{"compound": "As2SeTe2", "space_group": "#166", "method": "PBEsol+D3", "mean atomic volume [A^3/atom]": 25.7}
{"compound": "Cs2MoOBr5", "space_group": "I4mm", "method": "r2SCAN", "mean atomic volume [A^3/atom]": 34.7}
{"compound": "ordered Sr0.5Ca0.5O", "space_group": "#141", "system": "uniaxial [110] strain of +1.5%", "method": "r2SCAN", "mean atomic volume [A^3/atom]": 15.6}
{"compound": "B2Mo", "space_group": "#194", "measured": "B2Mo (P6/mmm): volume 8.14 Å³/atom (diffraction)", "method": "r²SCAN-L", "mean atomic volume [A^3/atom]": 9.2}
{"compound": "GeTaV", "space_group": "#129", "method": "r²SCAN+rVV10", "mean atomic volume [A^3/atom]": 15.0}
{"compound": "GeMg2P4Si", "space_group": "#82", "method": "HSE06", "mean atomic volume [A^3/atom]": 21.4}
{"compound": "NbTi", "space_group": "#227", "method": "MACE-MPA-0 (machine-learned potential)", "mean atomic volume [A^3/atom]": 17.6}
{"compound": "Au2BaSe4Sn", "space_group": "#23", "method": "HSE06", "mean atomic volume [A^3/atom]": 30.2}